DFT results

formula & space group & case & theory & remark & result & experiment \\
\hline
HfNiGe$_2$Si$_2$ & #5 & 5 GPa & PET-OMat-S (machine-learned potential) & - & volume per atom 15.0 Å³ per atom & - \\
Pt$_2$Mo$_2$Se$_5$Te$_3$ & #156 & - & r2SCAN+rVV10 & - & calculated band gap 0.00 eV & - \\
zirconium(IV) selenide & #29 & 7.5 GPa & DFT (PBEsol) & - & volume per atom 20.6 Å³ per atom & - \\
TaNbP$_2$ & #44 & - & DFT (PBE) & doubtful & Hill-averaged shear modulus G$_H$ 109.8 GPa; VRH-averaged elastic modulus E 277.9 GPa; Poisson's ratio (Voigt–Reuss–Hill average) 0.265; longitudinal wave velocity of the polycrystalline aggregate 6.270 km s⁻¹; isotropic aggregate V$_S$ 3.545 km s⁻¹; Θ$_D$ (elastic) 466.3 K & - \\
Ti$_2$NiSi$_6$ & #71 & - & SevenNet-l3i5 (machine-learned potential) & doubtful: it relaxed to a cell whose proportions differ from the given one's by over 8% & wavenumber of the lowest-lying optical phonon at the Brillouin zone centre (negative if imaginary) 84.40 cm-1 & - \\
cobalt metal & #225 & - & DFT (PBE) & - & density of states within about 0.2 eV of the Fermi energy 1.125 states/eV per atom; avg. Fermi velocity v$_F$ 3.832 10⁵ m/s; spin polarisation near the Fermi level -73.50 %; maximum spin magnetic moment on a single atom 1.685 μB & Co (cubic close-packed (fcc), nanocrystalline, Fm-3m): ordered moment = 1.8 μB (film, 21.6 nm, for Co, 300 K, SQUID magnetometry) \\
Ga$_3$AlP$_2$As$_2$ & #8 & +1.5% [001] uniaxial strain & GW (G0W0@PBE) & - & calculated direct band gap 1.706 eV & - \\
MoNbN2 & P-6m2 & +1.6% uniaxial strain along [0001] & DFT (PBE) & - & density of states within about 0.2 eV of the Fermi energy 0.505 states/eV per atom; avg. Fermi velocity v$_F$ 3.600 10⁵ m/s; elastic strain energy 4.217 meV atom⁻¹; uniaxial stress (tension positive) 7.993 GPa & - \\